{"compound": "monoclinic CsBe2I5", "space_group": "No. 5", "method": "DFT (PBEsol)", "volume [Å³/atom]": 37}
{"compound": "trigonal TiSn2NbSe8", "space_group": "No. 156", "system": "-3% equibiaxial strain in (0001), other strain components zero", "method": "r2SCAN+rVV10", "density of states within about 0.4 eV of the Fermi level [states/eV per atom]": 0.262, "energy relative to the unstrained cell [meV/atom]": 22.17, "mean in-plane stress, positive in tension [GPa]": -5.211}
{"compound": "LiAs3O8", "space_group": "C2/m", "method": "r2SCAN meta-GGA", "formation energy [eV/atom]": -1.4}
{"compound": "cubic RhCo7", "space_group": "No. 225", "system": "+3% equibiaxial strain in (001)", "method": "PBEsol+DMFT", "largest lasting moment of a d shell in the paramagnet [μB]": 0.940, "largest instantaneous moment of a d shell [μB]": 1.668, "mass enhancement of the quasiparticles": 2.342}
{"compound": "Mg2CdZnS4", "space_group": "P3m1", "system": "-1.2% biaxial strain in the (0001) plane", "method": "MACE-MPA-0 (machine-learned potential)", "energy relative to the unstrained cell [meV/atom]": 2.141, "mean in-plane stress, positive in tension [GPa]": -1.249}
{"compound": "cubic HfAlIr2", "space_group": "No. 225", "method": "r2SCAN meta-GGA", "remark": "doubtful: the cell is unstable against strain in DFT", "elastic constant C11 [GPa]": 84.83, "elastic constant C12 [GPa]": 306.4, "elastic constant C44 [GPa]": 90.49}
{"compound": "HgP2", "space_group": "P63/mmc", "system": "+3% biaxial strain in the (0001) plane", "method": "HSE06+D3", "computed band gap [eV]": 0.6}
{"compound": "orthorhombic HfGeW2Si2", "space_group": "No. 38", "method": "DFT (PBEsol)", "volume [Å³/atom]": 15}
{"compound": "orthorhombic Ca2CdTe3", "space_group": "No. 71", "system": "using the Ca2MgTe3 cell parameters", "method": "r2SCAN meta-GGA", "hole mass (harmonic mean over directions) [m_e]": 0.387, "shear modulus (Hill average) [GPa]": 24.51, "Young's modulus (Hill average) [GPa]": 62.86, "Poisson's ratio (Hill average)": 0.282, "longitudinal speed of sound in a polycrystal [km/s]": 3.938}
{"compound": "tetragonal MnRu5Si4", "space_group": "No. 123", "method": "HSE06 hybrid DFT", "remark": "not the ground state", "volume [Å³/atom]": 13}
{"compound": "trigonal PdCu4In3", "space_group": "No. 156", "method": "PET-OMat-S (machine-learned potential)", "lowest optical phonon at the zone centre (negative if imaginary) [cm⁻¹]": 28.44}
{"compound": "cubic Ta7Pd", "space_group": "No. 200", "method": "r2SCAN meta-GGA", "density of states within about 0.2 eV of the Fermi level [states/eV per atom]": 1.060, "shear modulus (Hill average) [GPa]": 86.16, "Young's modulus (Hill average) [GPa]": 227.6, "elastic constant C11 [GPa]": 359.1, "elastic constant C12 [GPa]": 137.9, "elastic constant C44 [GPa]": 72.86}
{"compound": "orthorhombic Ca3Mn2CoRu3P6", "space_group": "No. 22", "method": "TM", "remark": "doubtful: it includes the strain energy of another functional's geometry", "formation energy [eV/atom]": -0.8}
{"compound": "Sc4NiIn3", "space_group": "P4/mmm", "system": "spins ferromagnetic", "method": "WC", "density of states within about 0.4 eV of the Fermi level [states/eV per atom]": 0.789, "largest spin moment on one atom [μB]": 0.000}
{"compound": "monoclinic Mg4WTe3O16", "space_group": "No. 5", "system": "-1% equibiaxial strain in (001)", "method": "r2SCAN meta-GGA", "volume [Å³/atom]": 11}
{"compound": "monoclinic ZrTaW2C4", "space_group": "No. 12", "system": "1.5 GPa", "method": "DFT (PBEsol)", "computed band gap [eV]": 0.0}
{"compound": "hexagonal CsLaS2", "space_group": "No. 194", "method": "MACE-MPA-0 (machine-learned potential)", "remark": "without LO-TO splitting", "highest zone-center phonon frequency [cm-1]": 268}
{"compound": "tetragonal InGaAsSb", "space_group": "No. 123", "method": "PBEsol+SOC", "density of states within about 0.2 eV of the Fermi level [states/eV per atom]": 0.521, "mean Fermi velocity [10⁵ m/s]": 8.306}
{"compound": "tetragonal TaNi6Sb", "space_group": "No. 123", "method": "r2SCAN meta-GGA", "formation energy [eV/atom]": -0.2}
{"compound": "triclinic C10H12O8", "space_group": "No. 2", "system": "3 GPa", "method": "HSE06+D3(BJ)", "volume [Å³/atom]": 8, "measured": "C10H12O8 (P-1) at ambient pressure: volume 9.75 Å³/atom (110 K, diffraction)"}
{"compound": "monoclinic KGdSeS", "space_group": "No. 10", "method": "SevenNet-l3i5+D3(BJ) (machine-learned potential)", "volume [Å³/atom]": 27}
{"compound": "ZrNb3C2P2", "space_group": "P3m1", "method": "r2SCAN meta-GGA", "volume [Å³/atom]": 14}
{"compound": "In4N3P", "space_group": "Cm", "system": "+2.4% biaxial strain in the (001) plane, other dimensions held", "method": "GFN1-xTB (tight binding)", "energy relative to the unstrained cell [meV/atom]": 10.94, "mean in-plane stress, positive in tension [GPa]": 3.533}
{"compound": "tetragonal CaAuIn3", "space_group": "No. 107", "method": "LAK", "computed band gap [eV]": 0.0}